Simulation summary

r2SCAN+rVV10 run on Ba3SnO (Imma) finished: mean atomic volume = 32.1 Å^3/atom; vs experimental value: Ba3SnO (Pm-3m): volume 32.34 Å³/atom (diffraction)
VASP (mBJ) run on 1.05 µm of AlP, doped to 1e15 cm⁻³ finished: breakdown voltage (BV) = 70.8 V, electron ionization threshold E_th = 3.83 eV, e⁻ drift velocity at breakdown = 0.754 10⁷ cm/s